{"compound": "tetragonal Au₅Ta", "space_group": "#123", "system": "ε_[100] = +1.5%, uniaxial", "method": "EAM (force field)", "strain-induced change in total energy [meV atom⁻¹]": 1.208, "longitudinal stress in uniaxial tension (+) or compression (−) [GPa]": 1.418}
{"compound": "tetragonal Hg₂GePbP₄", "space_group": "#82", "method": "r2SCAN meta-GGA", "theoretical density [g cm⁻³]": 6.777, "mean nearest-neighbour (NN) spacing [Å]": 2.435, "unit cell dimension a [Å]": 5.856, "unit cell dimension c [Å]": 11.50, "mean bond length between the Hg site and its 4 nearest neighbours [Å]": 2.566}
{"compound": "Mn2S3", "space_group": "R-3c", "method": "DFT (PBEsol)", "mean density of states in a window of roughly ±0.2 eV centred on E_F [states/eV per atom]": 0.553, "largest local magnetic moment (spin contribution) [Bohr magnetons]": 2.128}
{"compound": "monoclinic LiH₃NBr", "space_group": "#4", "method": "rev-vdW-DF2", "remark": "doubtful", "harmonic mean of the directional hole effective masses [m0]": 1.466}
{"compound": "Nb2AuAl3", "space_group": "R-3m", "method": "HSE06 hybrid DFT", "calculated bandgap energy [eV]": 0.00}
{"compound": "monoclinic Pd₄TiHf₂P₄", "space_group": "#6", "system": "ε_[001] = -0.75%, uniaxial", "method": "r2SCAN meta-GGA", "first-shell Ti bond distance (max.) [Å]": 3.037, "mean transverse normal strain [%]": 0.255}
{"compound": "tetragonal Pb₄FeS₂Te₃", "space_group": "#107", "method": "PET-OMat-S (machine-learned potential)", "remark": "without LO-TO splitting", "ω_max(Γ) [1/cm]": 206}
{"compound": "SnSi8C", "space_group": "R3m", "system": "-1.6% uniaxial strain along [11-20]", "method": "GFN1-xTB (tight binding)", "calculated bandgap energy [eV]": 0.00}
{"compound": "monoclinic Ta₂Se₃", "space_group": "#11", "system": "ε = +1.5% along [100], all other strain components zero", "method": "DFT (PBEsol)", "mean density of states in a window of roughly ±0.2 eV centred on E_F [states/eV per atom]": 0.377, "strain-induced change in total energy [meV atom⁻¹]": 1.916, "longitudinal stress in uniaxial tension (+) or compression (−) [GPa]": 2.053}
{"compound": "CsRbCa2Sb2", "space_group": "P4mm", "method": "DFT (PBEsol)", "heat of formation [eV atom⁻¹]": -0.82}
{"compound": "tetragonal Ta₈V", "space_group": "#139", "system": "at the lattice parameters of VMo₈", "method": "r2SCAN+SOC", "mean density of states in a window of roughly ±0.2 eV centred on E_F [states/eV per atom]": 1.173}
{"compound": "cubic SiBr₄", "space_group": "#217", "system": "under 1 GPa pressure", "method": "rev-vdW-DF2", "harmonic mean of the directional hole effective masses [m0]": 1.234}
{"compound": "trigonal Ru₃Ir₃Nb₂", "space_group": "#164", "method": "MACE-MPA-0 (machine-learned potential)", "G_VRH [GPa]": 135.9, "Hill Young's modulus E_H [GPa]": 356.7, "c11 [GPa]": 521.5, "c12 [GPa]": 231.6, "c13 [GPa]": 199.4, "c33 [GPa]": 550.7}
{"compound": "tetragonal Mn₃P", "space_group": "#82", "system": "ε_[001] = +1.6%, uniaxial", "measured": "unstrained Mn3P (I-4): a = 9.181, c = 4.568 Å (Guinier X-ray powder diffraction), density 6.7 g/cm³", "method": "DFT (PBEsol)", "unit cell dimension a [Å]": 8.740, "unit cell dimension c [Å]": 4.436, "theoretical density [g cm⁻³]": 7.675, "mean nearest-neighbour (NN) spacing [Å]": 2.243, "d_min(Mn–first shell) [Å]": 2.216, "first-shell Mn bond distance (max.) [Å]": 2.807}
{"compound": "NaAlSe2", "space_group": "I-42d", "system": "+1.6% uniaxial strain along [110]", "measured": "unstrained NaAlSe2 (C2/c): volume 24.88 Å³/atom (diffraction)", "method": "r2SCAN meta-GGA", "mean atomic volume [A^3/atom]": 26.1}
{"compound": "Zr4AuHgC2", "space_group": "P-6m2", "method": "r2SCAN meta-GGA", "heat of formation [eV atom⁻¹]": -0.78}
{"compound": "rhombohedral Ni₂SSe₂", "space_group": "#166", "system": "under 6 GPa pressure", "method": "LDA+SOC", "calculated bandgap energy [eV]": 0.00}
{"compound": "tetragonal NiCo₃", "space_group": "#123", "method": "PET-OMat-S (machine-learned potential)", "remark": "without LO-TO splitting", "ω_max(Γ) [1/cm]": 249}
{"compound": "rhombohedral PtCuO₃", "space_group": "#148", "method": "MACE-MPA-0 (machine-learned potential)", "mean atomic volume [A^3/atom]": 11.2}
{"compound": "CS2", "space_group": "P42/mnm", "system": "+1.5% biaxial strain in the (001) plane", "method": "vdW-DF", "mean atomic volume [A^3/atom]": 27.5}
{"compound": "L21 Co₂MnGe", "system": "ε_biax = +2% in the (111) plane", "measured": "unstrained Co2MnGe (L21, Fm-3m): ordered moment 3.6 μB (for Mn)", "method": "DFT-LDA", "mean density of states in a window of roughly ±0.2 eV centred on E_F [states/eV per atom]": 0.339, "average electron speed at the Fermi level [10⁵ m/s]": 4.896, "spin polarization around the Fermi energy [%]": 88.46, "largest local magnetic moment (spin contribution) [Bohr magnetons]": 3.272}
{"compound": "cubic Pd₂La₂O₇", "space_group": "#227", "method": "r2SCAN+rVV10", "m_e* [m0]": 1.02}
{"compound": "UPdSb2", "space_group": "P4/nmm", "system": "+3% biaxial strain in the (001) plane, other dimensions held", "method": "DFT (PBEsol)", "mean density of states in a window of roughly ±0.4 eV centred on E_F [states/eV per atom]": 1.889, "largest local magnetic moment (spin contribution) [Bohr magnetons]": 1.952, "strain-induced change in total energy [meV atom⁻¹]": 26.44, "mean in-plane stress σ_∥ (positive = tensile) [GPa]": 5.856}
{"compound": "rhombohedral Bi₂ZnNa₄", "space_group": "#166", "method": "r2SCAN meta-GGA", "mean atomic volume [A^3/atom]": 33.7}